MACE-MPA-0 (machine-learned potential) predicts that ordered Ga₀.₅Al₀.₅BN₂ [Cm] has a G_VRH of 130.5 GPa, a Hill-averaged Young's modulus of 328.1 GPa, a Poisson's ratio from the Hill-averaged bulk and shear moduli of 0.257, a Vickers hardness HV from an empirical formula of 19.71 GPa, a polycrystalline P-wave velocity of 9.623 km/s and a transverse wave speed cT in a polycrystalline solid of 5.504 km/s.

GGA-PBE predicts that SnSi₅C₆ [P3m1] has a theoretical band gap of 0.8 eV.

GGA-PBE predicts that Ru₂Al₉ [P2₁/c] has a bulk modulus B of 99 GPa.

optB88-vdW predicts that disodium oxide [Pn3̄m] (in the Ag₂O lattice) has a theoretical band gap of 0.8 eV.

GGA-PBEsol predicts that ordered Sn₀.₅Si₀.₅O₂ [Cmmm] ((001)-plane biaxial strain: -1.5%) has an E_strained − E_unstrained of 6.321 meV/atom and an average in-plane normal stress (+ tensile, − compressive) of -6.651 GPa.

GFN1-xTB (tight binding) predicts that ordered Sn₀.₁₂₅Si₀.₃₇₅Ge₀.₅ [Amm2] ((001)-plane biaxial strain: +1.2%) has an E_strained − E_unstrained of 2.122 meV/atom and an average in-plane normal stress (+ tensile, − compressive) of 1.148 GPa.

r²SCAN predicts that ordered Sn₀.₂₅Ge₀.₇₅ [P6₃mc] (-1.5% [0001] uniaxial strain) has a theoretical band gap of 0.0 eV.

GGA-PBE gives CaZrNP [R3m] a crystal density of 4.314 g/cm3, an average distance from each atom to its closest neighbor of 2.466 Å, an a-axis lattice constant of 3.532 Å, a c of 18.84 Å and an average Zr-site bond length (3 nearest neighbors) of 2.311 Å.

r²SCAN gives a sheet of GeSSe (remark: doubtful) an ionisation energy of 6.0 eV.

GGA-PBE gives Ba2SnTiO6 [P4/mmm] (-3% biaxial strain in the (001) plane) a theoretical Eg (direct) of 2.130 eV.

LDA predicts that CoNiGeSi [Pmc2₁] has a longest Ni bond length in the first coordination shell of 2.740 Å.

GGA-PBE predicts that Co₂PdNiGe₄ [Pm] ((001)-plane biaxial strain: +0.75%) has a theoretical band gap of 0.0 eV.

CHGNet 0.3.0 (machine-learned potential) gives SiC [P63/mmc] (at 10 GPa) a V/N of 8 Å3/atom. In experiments on SiC (R3m) at ambient pressure, the volume is 10.34 Å³/atom (diffraction).

CHGNet 0.3.0 (machine-learned potential) predicts that ZrSi₃O₈ [Fmm2] ((100)-plane biaxial strain: +3%) has an E_strained − E_unstrained of 14.25 meV/atom and an average in-plane normal stress (+ tensile, − compressive) of 3.645 GPa.

PET-OMat-S (machine-learned potential) predicts that ordered Ge₀.₅Si₂.₅N₄ [Pm] ((001)-plane biaxial strain: +0.75%) has an E_strained − E_unstrained of 1.604 meV/atom and an average in-plane normal stress (+ tensile, − compressive) of 3.114 GPa.

r²SCAN gives TiGe [F-43m] (on the lattice of SnGe) a bulk modulus B of 34 GPa.

rev-vdW-DF2 predicts that ordered GeS₀.₅Se₀.₂₅Te₀.₂₅ [Pm] ((001)-plane biaxial strain: +1%) has a hole conductivity effective mass (directional harmonic mean) of 0.832 m₀, an E_strained − E_unstrained of 1.160 meV/atom and an average in-plane normal stress (+ tensile, − compressive) of 0.805 GPa.

GFN1-xTB (tight binding) gives HfSi₄C₅ [Cm] a bulk modulus B of 176 GPa.

MACE-MPA-0 (machine-learned potential) gives LiLaAu₄Ge₄ [P4mm] (remark: without LO-TO splitting) a highest phonon wavenumber at q = 0 (without LO–TO splitting) of 205 cm-1.

SevenNet-0 (machine-learned potential) gives beta-NaFeO2-type magnesium silicon nitride (-2% [100] uniaxial strain) a V/N of 11 Å3/atom.

PW91 predicts that Ni4AgCuSn2 [Pm] (+4.5% shear strain between [001] and [010]) has a theoretical band gap of 0.0 eV.

GGA-PBEsol gives a sheet of ordered HfVS₁.₅Se₂.₅ a ΔEf of -1.1 eV/atom.

GGA-PBE gives epsilon-Ti2N [P42/mnm] (-0.5% biaxial strain in the (001) plane) a theoretical band gap of 0.0 eV.

r²SCAN predicts that Ga₇NSb₆ [R3m] has a ΔEf of 0.0 eV/atom.

GGA-PBE predicts that ordered In₀.₅Ga₀.₅P₀.₅As₀.₅ [Pmm2] (+2.4% [010] uniaxial strain, lateral dimensions fixed) has a lowest optical phonon frequency at Γ (imaginary shown as negative) of 68.38 cm-1.

GGA-PBE predicts that ordered HgS₀.₂₅Se₀.₂₅Te₀.₅ [P3m1] has a V/N of 33 Å3/atom.

r²SCAN gives Al₃PAs₂ [Cmc2₁] a hole conductivity effective mass (directional harmonic mean) of 0.374 m₀.

MACE-MPA-0 (machine-learned potential) predicts that TaVSe₅ [Pm] has a V/N of 31 Å3/atom.

GGA-PBEsol predicts that a sheet of MoReS3Se (+1.5% uniaxial strain along a shortest lattice vector) has an a-axis lattice constant of 3.156 Å, a b lattice parameter of 5.518 Å, an average distance from each atom to its closest neighbor of 2.399 Å, a separation of the outermost nuclei along the surface normal of 3.288 Å, a shortest Se nearest-neighbour distance of 2.534 Å and a longest Se bond length in the first coordination shell of 2.562 Å.

GGA-PBE gives HfZrTi2Si8 [Amm2] (-2% biaxial strain in the (001) plane) a density of states within about 0.4 eV of the Fermi energy of 0.260 states/eV per atom.

GGA-PBE gives ordered Ta₀.₂Nb₀.₈P [P6̄m2] ((0001)-plane biaxial strain: -1%) a theoretical band gap of 0.0 eV.

PET-OMat-S+D3(BJ) (machine-learned potential) predicts that elemental selenium [P3₁21] ((0001)-plane biaxial strain: +2.4%) (remark: without LO-TO splitting) has a highest phonon wavenumber at q = 0 (without LO–TO splitting) of 211 cm-1. Experimentally, unstrained Se (trigonal, P3121) has a highest zone-centre phonon of 237 cm⁻¹ (A1 mode, Raman scattering).